DFT results

With the learned potential PET-MAD, at its own relaxed structure and not DFT's, we obtain for Tl2CO3 (thallium carbonate) [C2/m, no. 12] a volume in a learned potential, at its own relaxed structure of 17.67 Å³ per atom, a formation energy in a learned potential, at its own relaxed structures of -1.232 eV per atom and an energy above rivals in a learned potential, at its own relaxed structures of -167 meV per atom. Experiment gives Tl2CO3 (C2/m) a formation enthalpy of -700 kJ/mol (298 K).
Calculations on V5Ge3 [I4/mcm, no. 140] with the learned potential PET-OMATPES, at its own relaxed structure and not DFT's yield a volume in a learned potential, at its own relaxed structure of 13.84 Å³ per atom, a formation energy in a learned potential, at its own relaxed structures of -0.370 eV per atom and an energy above rivals in a learned potential, at its own relaxed structures of 53 meV per atom. In the lab, it shows a formation enthalpy of -331.8 kJ/mol, or -0.4299 eV/atom (tetragonal, 298 K). In the lab, V5Ge3 (P63/mcm) shows a volume of 14.23 Å³/atom (diffraction).
With the learned potential PET-MAD, at its own relaxed structure and not DFT's, we obtain for TiIn3 [Pm-3m, no. 221] a volume in a learned potential, at its own relaxed structure of 21.16 Å³ per atom, a formation energy in a learned potential, at its own relaxed structures of -0.091 eV per atom and an energy above rivals in a learned potential, at its own relaxed structures of 109 meV per atom.
Calculations on Hf8Nb9Si17 [P21/c, no. 14] with the learned potential PET-MAD, at its own relaxed structure and not DFT's yield a volume in a learned potential, at its own relaxed structure of 16.32 Å³ per atom, a formation energy in a learned potential, at its own relaxed structures of -0.711 eV per atom and an energy above rivals in a learned potential, at its own relaxed structures of 92 meV per atom.
With the learned potential PET-MAD, at its own relaxed structure and not DFT's, we obtain for MgSi [P21/m, no. 11] a volume in a learned potential, at its own relaxed structure of 18.61 Å³ per atom, a formation energy in a learned potential, at its own relaxed structures of -0.040 eV per atom and an energy above rivals in a learned potential, at its own relaxed structures of 116 meV per atom.
With the learned potential PET-MAD, at its own relaxed structure and not DFT's, we obtain for Ge3N4 (germanium nitride) [Pbcn, no. 60] a volume in a learned potential, at its own relaxed structure of 13.12 Å³ per atom, a formation energy in a learned potential, at its own relaxed structures of -0.073 eV per atom and an energy above rivals in a learned potential, at its own relaxed structures of 84 meV per atom. When Ge3N4 (phase not stated) is measured, the formation enthalpy is -65.3 kJ/mol (298 K).
Calculations on Ta4O [I4/mmm, no. 139] with the learned potential PET-MAD, at its own relaxed structure and not DFT's yield a volume in a learned potential, at its own relaxed structure of 15.34 Å³ per atom, a formation energy in a learned potential, at its own relaxed structures of -0.789 eV per atom and an energy above rivals in a learned potential, at its own relaxed structures of 80 meV per atom.
Calculations on RhNbF8 [C2/c, no. 15] with the learned potential PET-MAD, at its own relaxed structure and not DFT's yield a volume in a learned potential, at its own relaxed structure of 11.50 Å³ per atom, a formation energy in a learned potential, at its own relaxed structures of -2.639 eV per atom and an energy above rivals in a learned potential, at its own relaxed structures of 85 meV per atom.
With the learned potential PET-MAD, at its own relaxed structure and not DFT's, we obtain for GaSiO2 [Im-3m, no. 229] a volume in a learned potential, at its own relaxed structure of 15.47 Å³ per atom, a formation energy in a learned potential, at its own relaxed structures of -1.940 eV per atom and an energy above rivals in a learned potential, at its own relaxed structures of 324 meV per atom.
Calculations on Sr3La2As4 [Pnma] with the learned potential PET-MAD, at its own relaxed structure and not DFT's yield a volume in a learned potential, at its own relaxed structure of 29.48 Å³ per atom, a formation energy in a learned potential, at its own relaxed structures of -1.520 eV per atom and an energy above rivals in a learned potential, at its own relaxed structures of 58 meV per atom.
With the learned potential PET-MAD, at its own relaxed structure and not DFT's, we obtain for La2ZnO4 [I4/mmm, no. 139] a volume in a learned potential, at its own relaxed structure of 14.52 Å³ per atom, a formation energy in a learned potential, at its own relaxed structures of -3.052 eV per atom and an energy above rivals in a learned potential, at its own relaxed structures of 57 meV per atom.
Calculations on HfTaC [P4/mmm, no. 123] with the learned potential PET-MAD, at its own relaxed structure and not DFT's yield a volume in a learned potential, at its own relaxed structure of 14.58 Å³ per atom, a formation energy in a learned potential, at its own relaxed structures of -0.706 eV per atom and an energy above rivals in a learned potential, at its own relaxed structures of 41 meV per atom.